Calculated properties

Cu7In [Fm-3m, no. 225]
functional: GGA-PBEsol
density of states within about 0.2 eV of the Fermi level: 0.243 states/eV per atom

Pd2CuSn4 [R-3m, no. 166], applied [0001]–[1-100] shear of +5.4%
functional: AM05
density of states within about 0.2 eV of the Fermi level: 0.376 states/eV per atom

Ag2CuSiTe4 [I-42m, no. 121]
functional: r2SCAN-L
density of states within about 0.2 eV of the Fermi level: 0.537 states/eV per atom

Zr3ZnAl2 [P4/mmm, no. 123]
functional: r2SCAN+rVV10+SOC
density of states within about 0.2 eV of the Fermi level: 0.817 states/eV per atom

AlCu [P6/mmm, no. 191], uniaxial [1-100] strain of -1.2%
functional: TM
density of states within about 0.2 eV of the Fermi level: 0.304 states/eV per atom
energy relative to the unstrained cell: 0.909 meV/atom
uniaxial stress, positive in tension: -1.416 GPa

CuAlTe2 [R3m, no. 160], uniaxial [1-100] strain of +4.5%
functional: r2SCAN+D3(BJ)
density of states within about 0.2 eV of the Fermi level: 0.083 states/eV per atom

tetragonal SrCuO2
functional: HSE
density of states within about 0.2 eV of the Fermi level: 0.138 states/eV per atom

La4Ag2O [I4/mmm, no. 139]
functional: WC
density of states within about 0.2 eV of the Fermi level: 0.814 states/eV per atom

L12 Mn3Ge [Pm-3m], -1% biaxial strain in the (001) plane
functional: mBEEF
density of states within about 0.2 eV of the Fermi level: 0.811 states/eV per atom
mean Fermi velocity: 1.567 10⁵ m/s
spin polarisation near the Fermi level: -77.31 %
largest spin moment on one atom: 2.408 μB
energy relative to the unstrained cell: 0.644 meV/atom
mean in-plane stress, positive in tension: -1.449 GPa
experiment: unstrained Mn3Ge (Pm-3m): ordered moment 0.87 μB (powder, for Mn, saturation magnetisation per Mn)

Ti3MoGe2 [P-3m1, no. 164]
functional: LDA
density of states within about 0.2 eV of the Fermi level: 0.757 states/eV per atom

NbVB8 [C2/m, no. 12]
functional: LDA
density of states within about 0.2 eV of the Fermi level: 0.328 states/eV per atom

SnSi4C [Imm2, no. 44], pressure: 12 GPa
functional: OFR2
density of states within about 0.2 eV of the Fermi level: 0.216 states/eV per atom